First-principles data

Task: estimate the r2SCAN result for TaN (P-62m) (at 3 GPa).
Answer: resistivity from phonons at 300 K (in the basal plane) 10.75 μΩ cm, resistivity from phonons at 300 K (along c) 11.12 μΩ cm, electron-phonon coupling constant λ 0.113 and electrons' mean free path at 300 K 34.83 nm
In the lab, TaN (ε, P-62m) at ambient pressure shows a resistivity of 128 μΩ cm.

Task: estimate the PBEsol result for GaAu (P4/nmm).
Answer: volume 17.0 Å³/atom
Experiment gives GaAu (Pnma) a volume of 17.14 Å³/atom (diffraction).

Task: estimate the LDA result for MgZn2Se3 (I-4m2).
Answer: energy of formation -0.85 eV/atom

Q: What does GFN1-xTB (tight binding) give for InAl2P2As (I-4m2)?
A: The volume is 22.9 Å³/atom.